## tetragonal intermetallic NiAuAgIn (space group I-4m2), at 6 GPa
GGA-PBEsol results
lattice constant a: 4.486 angstrom
lattice constant c: 6.114 angstrom
density ρ: 12.91 g cm⁻³
mean NN distance: 2.714 angstrom
mean distance between the nickel site and the 14 closest atoms: 2.894 angstrom

## rhombohedral ordered In0.5Ga0.25Al0.25P (space group R3m), -0.8% biaxial strain in the (0001) plane
r²SCAN results
lattice constant a: 3.981 angstrom
lattice constant c: 39.70 angstrom
density ρ: 4.116 g cm⁻³
mean NN distance: 2.419 angstrom
minimum first-shell coordination distance d_min of Al: 2.352 angstrom
distance from Al to its farthest first-shell neighbor: 2.413 angstrom

## Li2TeCl6 (space group P-31m), +3% uniaxial strain along [1-100]
HSE06+D3 results
lattice constant a: 6.547 angstrom
lattice constant c: 6.026 angstrom
density ρ: 2.680 g cm⁻³
mean NN distance: 2.537 angstrom
minimum first-shell coordination distance d_min of Li: 2.539 angstrom
distance from Li to its farthest first-shell neighbor: 2.616 angstrom

## rhombohedral manganese zinc telluride MnZn3Te4 (space group R3m), spins parallel
GGA-PBEsol results
lattice constant a: 8.633 angstrom
lattice constant c: 10.57 angstrom
density ρ: 5.558 g cm⁻³
mean NN distance: 2.639 angstrom

## orthorhombic intermetallic PtCuAl (space group Imma), at 5 GPa
r²SCAN results
lattice constant a: 4.675 angstrom
unit-cell parameter b: 5.138 angstrom
lattice constant c: 6.517 angstrom
density ρ: 12.12 g cm⁻³
mean NN distance: 2.473 angstrom
minimum first-shell coordination distance d_min of Pt: 2.700 angstrom

## tetragonal intermetallic CoPd4 (space group I4/mmm), spins parallel
GGA-PBEsol results
lattice constant a: 2.698 angstrom
lattice constant c: 18.97 angstrom
density ρ: 11.65 g cm⁻³
mean NN distance: 2.625 angstrom

## orthorhombic ordered In0.25Al0.75P0.25As0.75 (space group Pmm2), -0.8% uniaxial strain along [001]
HSE results
lattice constant a: 4.056 angstrom
unit-cell parameter b: 4.057 angstrom
lattice constant c: 11.38 angstrom
density ρ: 4.004 g cm⁻³
mean NN distance: 2.454 angstrom
minimum first-shell coordination distance d_min of In: 2.596 angstrom

## triclinic C8H7BrO2Ru (space group P-1), at 4 GPa
r2SCAN+D3(BJ) results
lattice constant a: 6.143 angstrom
unit-cell parameter b: 7.072 angstrom
lattice constant c: 9.023 angstrom
density ρ: 2.843 g cm⁻³
mean NN distance: 1.227 angstrom
minimum first-shell coordination distance d_min of H: 1.072 angstrom
experiment: C8H7BrO2Ru (P-1): a = 6.108, b = 6.854, c = 11.658 Å (single crystal, 150 K, single-crystal X-ray diffraction, on the paper's own axes)

## monoclinic yttrium copper tin sulfide YCuSnS3 (space group P2_1/m), -1.5% biaxial strain in the (001) plane
HSE results
lattice constant a: 3.962 angstrom
unit-cell parameter b: 10.10 angstrom
lattice constant c: 6.767 angstrom
density ρ: 4.687 g cm⁻³
mean NN distance: 2.463 angstrom
minimum first-shell coordination distance d_min of Sn: 2.682 angstrom

## monoclinic CuGeO3 (copper germanate) (space group P2_1/c), +3% biaxial strain in the (001) plane
r²SCAN results
lattice constant a: 5.020 angstrom
unit-cell parameter b: 6.935 angstrom
lattice constant c: 6.151 angstrom
density ρ: 5.728 g cm⁻³
mean NN distance: 1.840 angstrom
minimum first-shell coordination distance d_min of O: 1.792 angstrom
experiment: unstrained CuGeO3 (Pmma): density 5.11 g/cm³

## Hg3SeTe2 (space group I-4m2), at 6 GPa
GGA-PBEsol results
lattice constant a: 4.410 angstrom
lattice constant c: 18.24 angstrom
density ρ: 8.760 g cm⁻³
mean NN distance: 2.659 angstrom
minimum first-shell coordination distance d_min of Te: 2.722 angstrom
distance from Te to its farthest first-shell neighbor: 2.722 angstrom

## rhombohedral CuInSi2O6 (space group R3), -0.5% biaxial strain in the (0001) plane
HSE results
lattice constant a: 4.772 angstrom
lattice constant c: 14.69 angstrom
density ρ: 5.684 g cm⁻³
mean NN distance: 1.823 angstrom
minimum first-shell coordination distance d_min of Si: 1.763 angstrom
distance from Si to its farthest first-shell neighbor: 1.812 angstrom

## wurtzite-derived Mg2PN3
HSE results
lattice constant a: 9.701 angstrom
unit-cell parameter b: 5.641 angstrom
lattice constant c: 4.693 angstrom
density ρ: 3.145 g cm⁻³
mean NN distance: 1.774 angstrom
minimum first-shell coordination distance d_min of Mg: 2.069 angstrom
experiment: a = 9.705 Å (powder X-ray diffraction, on the paper's own axes)

## cubic lutetium thallium carbide Lu3TlC (space group Pm-3m)
r²SCAN results
lattice constant a: 4.761 angstrom
density ρ: 11.41 g cm⁻³
mean NN distance: 2.578 angstrom

## orthorhombic tungsten ruthenium iridium oxide WRuIr2O8 (space group Cmm2), +3% uniaxial strain along [100]
r²SCAN results
lattice constant a: 6.649 angstrom
unit-cell parameter b: 6.600 angstrom
lattice constant c: 6.080 angstrom
density ρ: 9.925 g cm⁻³
mean NN distance: 1.961 angstrom
minimum first-shell coordination distance d_min of Ru: 1.954 angstrom

## orthorhombic ordered Al0.8In0.2P0.4Sb0.6 (space group Imm2), +1.5% uniaxial strain along [001]
HSE results
lattice constant a: 4.178 angstrom
unit-cell parameter b: 21.01 angstrom
lattice constant c: 6.060 angstrom
density ρ: 4.057 g cm⁻³
mean NN distance: 2.494 angstrom
minimum first-shell coordination distance d_min of Al: 2.378 angstrom

## rhombohedral manganese tin selenide Mn3Sn2Se2 (space group R-3m), spins ferromagnetic
GGA-PBEsol results
lattice constant a: 5.390 angstrom
lattice constant c: 14.08 angstrom
density ρ: 7.877 g cm⁻³
mean NN distance: 2.447 angstrom

## monoclinic ordered Ga2Si0.75Ge0.25O (space group C2), +1.5% biaxial strain in the (100) plane
r²SCAN results
lattice constant a: 7.051 angstrom
unit-cell parameter b: 10.68 angstrom
lattice constant c: 7.235 angstrom
density ρ: 4.748 g cm⁻³
mean NN distance: 2.162 angstrom
minimum first-shell coordination distance d_min of Ga: 2.087 angstrom

## orthorhombic B6NP5 (space group Pmm2), +1.5% biaxial strain in the (001) plane
HSE results
lattice constant a: 3.150 angstrom
unit-cell parameter b: 9.461 angstrom
lattice constant c: 4.339 angstrom
density ρ: 3.002 g cm⁻³
mean NN distance: 1.841 angstrom
minimum first-shell coordination distance d_min of B: 1.606 angstrom

## tetragonal intermetallic Pt3In (space group I4/mmm), +0.8% uniaxial strain along [110]
r²SCAN results
lattice constant a: 4.095 angstrom
lattice constant c: 7.790 angstrom
density ρ: 17.79 g cm⁻³
mean NN distance: 2.826 angstrom
minimum first-shell coordination distance d_min of In: 2.826 angstrom
distance from In to its farthest first-shell neighbor: 2.908 angstrom
experiment: unstrained Pt3In (yixunite, Pm-3m): density 18.33 g/cm³

## EuSrTi2O6 (space group I-42m), at 4 GPa
GGA-PBEsol results
lattice constant a: 5.415 angstrom
lattice constant c: 7.800 angstrom
density ρ: 6.262 g cm⁻³
mean NN distance: 2.059 angstrom
minimum first-shell coordination distance d_min of Sr: 2.547 angstrom
distance from Sr to its farthest first-shell neighbor: 2.944 angstrom

## Nb6NiAu (space group Pm-3)
r²SCAN results
lattice constant a: 5.148 angstrom
density ρ: 9.898 g cm⁻³
mean NN distance: 2.605 angstrom

## monoclinic ordered LaAl0.75Ga0.25 (space group C2/m)
r²SCAN results
lattice constant a: 7.717 angstrom
unit-cell parameter b: 9.472 angstrom
lattice constant c: 5.748 angstrom
density ρ: 5.583 g cm⁻³
mean NN distance: 2.979 angstrom
conventional-cell β: 90.11 deg

## Ti2Co4CuAg (space group P4/mmm), at 10 GPa
GGA-PBEsol results
lattice constant a: 3.712 angstrom
lattice constant c: 13.34 angstrom
density ρ: 9.085 g cm⁻³
mean NN distance: 2.483 angstrom
mean distance between the silver site and the 12 closest atoms: 2.570 angstrom

## α-Zn2V2O7 (space group C2/c), at 1.5 GPa
r²SCAN results
lattice constant a: 7.265 angstrom
unit-cell parameter b: 8.265 angstrom
lattice constant c: 10.10 angstrom
density ρ: 4.061 g cm⁻³
mean NN distance: 1.743 angstrom
minimum first-shell coordination distance d_min of V: 1.668 angstrom
experiment: Zn2V2O7 (C2/c): a = 7.434, b = 8.325, c = 10.095 Å (powder X-ray diffraction, on the paper's own axes)

## orthorhombic TaTi3C2Ge2 (space group Pmm2), -1.6% uniaxial strain along [001]
r²SCAN results
lattice constant a: 3.062 angstrom
unit-cell parameter b: 5.773 angstrom
lattice constant c: 6.411 angstrom
density ρ: 7.238 g cm⁻³
mean NN distance: 2.299 angstrom
minimum first-shell coordination distance d_min of Ta: 2.234 angstrom

## orthorhombic RhSbS (space group Pmn2_1), +0.75% uniaxial strain along [100]
r²SCAN results
lattice constant a: 3.845 angstrom
unit-cell parameter b: 4.963 angstrom
lattice constant c: 6.071 angstrom
density ρ: 7.360 g cm⁻³
mean NN distance: 2.459 angstrom
minimum first-shell coordination distance d_min of Sb: 2.520 angstrom
experiment: unstrained RhSbS (pyrite type, P213): density 7.79 g/cm³ (298 K, ordered, X-ray density)

## cubic Bi2Ge2O7 (space group Fd-3m)
HSE results
lattice constant a: 10.14 angstrom
density ρ: 8.609 g cm⁻³
mean NN distance: 2.003 angstrom
minimum first-shell coordination distance d_min of O: 1.932 angstrom
distance from O to its farthest first-shell neighbor: 2.195 angstrom

## AlB2-type chromium diboride, +2% biaxial strain in the (0001) plane
GGA-PBEsol results
lattice constant a: 3.012 angstrom
lattice constant c: 2.840 angstrom
density ρ: 5.479 g cm⁻³
mean NN distance: 1.908 angstrom
minimum first-shell coordination distance d_min of Cr: 2.245 angstrom
distance from Cr to its farthest first-shell neighbor: 2.245 angstrom
experiment: unstrained CrB2 (P6/mmm): a = 2.973, c = 3.072 Å (powder, X-ray diffraction), density 5.2 g/cm³

## C10H7N3 (space group P-1)
HSE06+D3 results
lattice constant a: 6.567 angstrom
unit-cell parameter b: 7.086 angstrom
lattice constant c: 9.365 angstrom
density ρ: 1.364 g cm⁻³
mean NN distance: 1.147 angstrom

## CaV3O6 (space group R3m)
PBE+U results
lattice constant a: 11.44 angstrom
lattice constant c: 2.885 angstrom

## orthorhombic barium cobalt chromium oxide Ba2CoCrO5 (space group Ima2)
PBE+U results
lattice constant a: 17.68 angstrom
unit-cell parameter b: 5.883 angstrom
lattice constant c: 5.592 angstrom